formula	space group	system	measured	theory	mean atomic volume [Å^3/atom]
triclinic InNa3O3	P-1	-	-	GGA-PBE	15.5
monoclinic BeB2O4	Pc	-	-	GGA-PBE	7.2
monoclinic Si3O4F4	C2	-	-	r2SCAN meta-GGA	15.1
tetragonal ReAl2N4	I-4	-	-	r2SCAN meta-GGA	12.9
monoclinic NiFeO5P	C2/c	-	NiFeO5P (Pnma): volume = 10.75 Å³/atom (diffraction)	r2SCAN+U	10.9
Ba2AcNbO6	Fm-3m	-	-	r2SCAN meta-GGA	17.2
monoclinic CuRb2P3S9	Cc	-	-	r2SCAN meta-GGA	29.9
PdPtBr4	R-3	-	-	r2SCAN+rVV10	30.1
monoclinic MoMgSr2O6	C2/m	-	MoMgSr2O6 (P-1): volume = 12.29 Å³/atom (diffraction)	GGA-PBE	12.6
Fe2Co2N	P4/mmm	-	-	r2SCAN meta-GGA	10.6
orthorhombic BiLaO2Te	Cmcm	-	-	r2SCAN+rVV10	21.0
C4N4S4	C2/m	-	-	HSE06+D3	16.1
trigonal ScRbTe2	P-3m1	-	-	r2SCAN+rVV10	33.9
orthorhombic CrScP	Pnma	spin-unpolarized	-	r2SCAN meta-GGA	14.5
Li3Ni4PtGa2	R-3m	-	-	r2SCAN meta-GGA	11.5
rhombohedral TiMnF6	R-3	-	-	r2SCAN+U	13.9